r²SCAN gives AsGaS2Zr2 [P-4m2] a cell volume per atom of 17.8 A^3/atom. r²SCAN gives Ru3Ga intermetallic [C2/m] a cell volume per atom of 13.6 A^3/atom. r²SCAN predicts that NiAs2O4 [P42/mbc] has a cell volume per atom of 13.7 A^3/atom. r²SCAN predicts that Zr8Ni9Si7 [Cm] has a cell volume per atom of 14.8 A^3/atom. r²SCAN gives Y2RuRh [Fm-3m] a cell volume per atom of 19.7 A^3/atom. HSE06 predicts that Ti16Ge7WO48 [P222] has a cell volume per atom of 19.8 A^3/atom. r2SCAN+rVV10 predicts that AsIr2S2Sb [R3] has a cell volume per atom of 17.4 A^3/atom. r²SCAN gives Zr3Ni6Be2 intermetallic [Im-3m] a cell volume per atom of 13.1 A^3/atom. r2SCAN+rVV10 predicts that titanium bismuth oxide (Ti2BiO) [P21/m] has a cell volume per atom of 16.8 A^3/atom. r²SCAN predicts that O6TeZr2 [P21/c] has a cell volume per atom of 12.8 A^3/atom. r²SCAN gives Na3OSb [P1] a cell volume per atom of 22.2 A^3/atom. r²SCAN predicts that cesium chromium oxide (Cs2CrO4) [Cmc21] has a cell volume per atom of 21.6 A^3/atom. In the lab, Cs2CrO4 (Pnma) shows a volume of 20.71 Å³/atom (diffraction). r²SCAN gives GeNi2Si [Pmc21] a cell volume per atom of 12.6 A^3/atom. r²SCAN predicts that MoGaAl [Amm2] has a cell volume per atom of 15.0 A^3/atom. r2SCANh predicts that Ba24AgN8F23 [P1] has a cell volume per atom of 23.0 A^3/atom. r2SCAN+rVV10 gives KTa3O8 [Cmcm] a cell volume per atom of 14.9 A^3/atom. r²SCAN gives FeHfMn2SiTi [Cmc21] a cell volume per atom of 14.1 A^3/atom. r²SCAN gives BaGeIr2Si [P4/nmm] a cell volume per atom of 20.9 A^3/atom. HSE06 predicts that Cu2Zn5BeAl2Se4S6 [C222] has a cell volume per atom of 20.0 A^3/atom. r²SCAN predicts that Zn15GeS16 [I-43m] has a cell volume per atom of 20.0 A^3/atom. r²SCAN predicts that GeIn4Mg2Na8S11Se4SnTe [P1] has a cell volume per atom of 21.7 A^3/atom. r2SCAN+rVV10 gives H2MgO4Sn [Pm] a cell volume per atom of 9.9 A^3/atom. r2SCAN+rVV10 predicts that holmium indium telluride (HoInTe2) [R-3m] has a cell volume per atom of 32.8 A^3/atom. PBEsol gives niobium nitride (Nb4N5) [I4/m] a cell volume per atom of 11.0 A^3/atom. Experiment gives it a volume of 11.28 Å³/atom (diffraction).